Computed values

Task: estimate the HSE06 hybrid DFT result for Zn3ScGaO6 in R3m.
Answer: computed least direct gap 3.39 eV, computed band gap with spin-orbit coupling 3.38 eV, density 5.32 g/cm³ and energy above competing phases 22 meV/atom

Q: What does HSE06 hybrid DFT give for colquiriite-type LiCaGaF$_{6}$?
A: The computed least direct gap is 9.22 eV.

Task: estimate the HSE06 hybrid DFT result for HoTeI in Pmmn (remark: 4f levels left out).
Answer: computed least direct gap 2.06 eV

Q: What does HSE06 hybrid DFT give for ScSbSe$_{3}$ in R3m?
A: The computed least direct gap is 1.11 eV and the computed band gap with spin-orbit coupling is 0.86 eV.

Task: estimate the HSEsol result for SrHgS$_{2}$ in R-3m.
Answer: computed least direct gap 3.85 eV, computed band gap with spin-orbit coupling 3.16 eV, density 4.42 g/cm³ and energy above competing phases 62 meV/atom

Q: What does HSE06 hybrid DFT give for KSmTe$_{2}$ in R-3m (remark: 4f levels left out)?
A: The computed least direct gap is 2.77 eV and the computed band gap with spin-orbit coupling is 1.56 eV.

Task: estimate the HSE06 hybrid DFT result for Ga4NbO8 in C2/m.
Answer: computed least direct gap 1.79 eV

Q: What does HSE06 hybrid DFT give for Mg$_{3}$NF$_{3}$ in Pm-3m?
A: The computed least direct gap is 5.36 eV.

Q: What does HSE06 hybrid DFT give for rocksalt indium nitride?
A: The computed least direct gap is 1.95 eV, the density is 8.58 g/cm³ and the energy above competing phases is 281 meV/atom.
In the lab, InN (P63mc) shows a band gap of 0.7 eV (approximate). In the lab, InN (wurtzite, P63mc) shows a density of 6.78 g/cm³.

Task: estimate the HSE06 hybrid DFT result for olivine-type magnesium thioaluminate.
Answer: computed least direct gap 4.07 eV
Experiment gives it an optical gap of 4.33 eV (at 13 K, by optical absorption, on a single crystal).

Task: estimate the HSE06 hybrid DFT result for Mg$_{2}$Ga$_{2}$Te$_{2}$S$_{3}$ in P-3m1.
Answer: computed least direct gap 2.85 eV

Task: estimate the HSE06 hybrid DFT result for Ag4ZnGe2S7 in Cc.
Answer: computed least direct gap 1.99 eV, computed band gap with spin-orbit coupling 1.90 eV, density 4.63 g/cm³ and energy above competing phases 7 meV/atom

Task: estimate the HSE06 hybrid DFT result for ErCuW$_{2}$O$_{8}$ in P2/c (remark: 4f levels left out).
Answer: computed least direct gap 2.26 eV

Q: What does HSE06 hybrid DFT give for Pb$_{2}$Bi$_{2}$Po$_{5}$ in P-3m1?
A: The computed least direct gap is 0.38 eV.

Q: What does HSE06 hybrid DFT give for calcium cyanamide in R-3m?
A: The computed least direct gap is 5.68 eV.

Task: estimate the HSE06 hybrid DFT result for BaAu$_{2}$SiSe$_{4}$ in I222.
Answer: computed least direct gap 1.55 eV and computed band gap with spin-orbit coupling 1.32 eV

Q: What does HSE06 hybrid DFT give for La$_{4}$Ga$_{6}$O$_{15}$ in Ima2?
A: The computed least direct gap is 4.73 eV and the computed band gap with spin-orbit coupling is 4.72 eV.

Task: estimate the r2SCANh result for FeSi-type OsSi in P213.
Answer: computed least direct gap 1.15 eV, computed band gap with spin-orbit coupling 0.75 eV and density 13.60 g/cm³
Measurements on it find a band gap of 0.34 eV (cubic), a band gap of 0.34 eV (direct) and a density of 13.71 g/cm³ (FeSi type).

Q: What does HSE06+D3 give for Ag$_{2}$HgSnSe$_{3}$S in Cm?
A: The computed least direct gap is 0.61 eV, the computed band gap with spin-orbit coupling is 0.56 eV, the density is 6.41 g/cm³ and the energy above competing phases is 24 meV/atom.

Task: estimate the HSE06 hybrid DFT result for Ca$_{2}$Ge$_{2}$As$_{3}$P in C2.
Answer: computed least direct gap 1.70 eV, computed band gap with spin-orbit coupling 1.18 eV, density 3.98 g/cm³ and energy above competing phases 108 meV/atom

Q: What does r2SCAN+rVV10 give for Cs4Ge3I10 in I4/mmm?
A: The computed least direct gap is 0.79 eV.

Task: estimate the HSE06+D3 result for Ag$_{2}$CdSiTe$_{4}$ in I-42m.
Answer: computed least direct gap 1.25 eV, computed band gap with spin-orbit coupling 1.01 eV, density 6.01 g/cm³ and energy above competing phases 18 meV/atom

Task: estimate the HSE06 hybrid DFT result for 4H-SnS2 in P63mc.
Answer: computed least direct gap 2.27 eV
Experiment gives SnS2 (CdI2 type, P-3m1) a smallest direct gap of 2.88 eV (single crystal, forbidden direct transitions, optical absorption).

Task: estimate the HSE06 hybrid DFT result for Na2ZnGeS4 in No. 82.
Answer: computed least direct gap 3.65 eV

Task: estimate the HSE06 hybrid DFT result for alpha-lanthanum metaborate.
Answer: computed least direct gap 7.40 eV

Task: estimate the HSE06 hybrid DFT result for TlCaHfF$_{7}$ in Cmcm.
Answer: computed least direct gap 6.77 eV

Task: estimate the HSE06 hybrid DFT result for Bi$_{4}$GeTe$_{7}$ in P-3m1.
Answer: computed least direct gap 0.95 eV
In experiments on it, the band gap is 0.21 eV (powder, temperature dependence of resistivity in the intrinsic region).

Task: estimate the HSE06 hybrid DFT result for Gd$_{3}$Bi$_{2}$O$_{8}$ in Cm.
Answer: computed least direct gap 0.82 eV

Q: What does HSE06 hybrid DFT give for CuZn3InS5 in P1?
A: The computed least direct gap is 2.19 eV, the computed band gap with spin-orbit coupling is 2.18 eV, the density is 4.31 g/cm³ and the energy above competing phases is 9 meV/atom.

Task: estimate the HSE06+D3 result for TlBrF in P4/mbm.
Answer: computed least direct gap 3.17 eV, computed band gap with spin-orbit coupling 2.50 eV, density 6.29 g/cm³ and energy above competing phases 22 meV/atom

Task: estimate the HSE06 hybrid DFT result for AgAl$_{3}$As$_{2}$Te$_{2}$ in P-4m2.
Answer: computed least direct gap 1.64 eV and computed band gap with spin-orbit coupling 1.47 eV

Q: What does HSE06 hybrid DFT give for Ca$_{3}$In$_{2}$O$_{6}$ in I4/mmm?
A: The computed least direct gap is 3.48 eV, the computed band gap with spin-orbit coupling is 2.37 eV, the density is 4.65 g/cm³ and the energy above competing phases is 225 meV/atom.